Calculated properties

Task: estimate the MS-PBEl result for AlCoRhNi in Pmmm, #47.
Answer: total magnetic moment per atom 0.64 Bohr magnetons per atom

Q: What does r²SCAN give for NaMoTl2F6 in Fm-3m (+2% biaxial strain in the (111) plane, other dimensions held)?
A: The total magnetic moment per atom is 0.30 Bohr magnetons per atom.

Task: estimate the HSE12s result for FeCd2Ag in P4/mmm, #123 (+1% (001) biaxial strain).
Answer: total magnetic moment per atom 0.84 Bohr magnetons per atom

Task: estimate the BLYP result for Fe2MnCo5Al4 in I4/mmm.
Answer: total magnetic moment per atom 0.97 Bohr magnetons per atom

Q: What does r²SCAN give for CoRh2In in Fm-3m, #225?
A: The total magnetic moment per atom is 0.73 Bohr magnetons per atom.

Q: What does B3LYP give for defect chalcopyrite manganese gallium selenide (-3.6% (001) biaxial strain)?
A: The total magnetic moment per atom is 0.71 Bohr magnetons per atom.

Task: estimate the r²SCAN+rVV10 result for Ta2VMnCo2 in C2/m (remark: doubtful).
Answer: total magnetic moment per atom 0.50 Bohr magnetons per atom

Task: estimate the r²SCAN result for VCu3 in Pm-3m.
Answer: total magnetic moment per atom 0.83 Bohr magnetons per atom

Q: What does r²SCAN give for Ni9CuAg2 in C2/m, #12?
A: The total magnetic moment per atom is 0.52 Bohr magnetons per atom.

Q: What does PBEsol give for CrC4 in P4/mnc, #128?
A: The total magnetic moment per atom is 0.47 Bohr magnetons per atom.

Q: What does HISS give for Hf2TaVS4Se4 in C2/m, #12?
A: The total magnetic moment per atom is 0.17 Bohr magnetons per atom.

Experiment gives unstrained FePt (P4/mmm) a net moment of 1.7 μB/atom.
Q: What does HSE12s give for L10 FePt in P4/mmm (+2% uniaxial strain along [100])?
A: The total magnetic moment per atom is 1.91 Bohr magnetons per atom.

Task: estimate the LDA result for MgTi2Au3 in P4/mmm, #123.
Answer: total magnetic moment per atom 0.00 Bohr magnetons per atom

Q: What does HSE06 give for Cu2Ge3O8 in C2/m, #12 (remark: not the ground state; doubtful: two programs disagree under PBEsol)?
A: The total magnetic moment per atom is 0.15 Bohr magnetons per atom.

Task: estimate the LDA result for Ba3Ti2Te6 in I4/mmm.
Answer: total magnetic moment per atom 0.10 Bohr magnetons per atom

Measurements on Ni0.75Au0.25 (alloy, Fm-3m) find a saturation moment per atom of 0.32 μB (quenched solid solution, from saturation magnetisation extrapolated to 0 K).
Q: What does HSE06 give for AuNi3 in Pm-3m, #221?
A: The total magnetic moment per atom is 0.62 Bohr magnetons per atom.